monoclinic Cu₂HgIn₂S₅ in Cm, no. 8 by DFT-HSE06 => theoretical least direct gap 0.75 eV, theoretical band gap with spin-orbit coupling 0.74 eV
Ca3SnTe4 in R-3m by DFT-HSE06 => theoretical least direct gap 1.93 eV
orthorhombic LaO₁₁Sr₂Ta₃ in Immm, no. 71 by DFT-HSE06 => theoretical least direct gap 4.72 eV, density 7.04 g/cm³, energy above competing phases 19 meV/atom
monoclinic Ba₇O₁₉W₄ in C2/m, no. 12 by DFT-HSE06 => theoretical least direct gap 4.35 eV, theoretical band gap with spin-orbit coupling 4.22 eV
cubic Ba₂O₆SnTi in Fm-3m, no. 225 by DFT-HSE06 => theoretical least direct gap 4.63 eV, theoretical band gap with spin-orbit coupling 4.57 eV, density 6.72 g/cm³, energy above competing phases -1 meV/atom
rhombohedral Ba₃O₆Se in R-3, no. 148 by DFT-HSE06 => theoretical least direct gap 4.75 eV
orthorhombic bismuth tantalate by DFT-HSE06 => theoretical least direct gap 4.47 eV [observed: BiTaO4 (P-1): band gap 3.06 eV (powder, UV-vis diffuse reflectance)]
Cu2GeTeS2 in Cc by DFT-HSE06 => theoretical least direct gap 0.47 eV, theoretical band gap with spin-orbit coupling 0.44 eV
trigonal Bi₂Ca₂Te₅ in P-3m1, no. 164 by DFT-HSE06 => theoretical least direct gap 1.31 eV, theoretical band gap with spin-orbit coupling 0.21 eV
orthorhombic BaO₅Y₂Zn in Pnma, no. 62 by DFT-HSE06 => theoretical least direct gap 4.72 eV
orthorhombic Nb₂O₆Ra in Pbam, no. 55 by DFT-HSE06 => theoretical least direct gap 4.63 eV
iridarsenite (iridium diarsenide) in P2₁/c, no. 14 by DFT-HSE06 => theoretical least direct gap 1.59 eV, theoretical band gap with spin-orbit coupling 1.30 eV [observed: optical gap 1.0 eV (298 K, approximate)]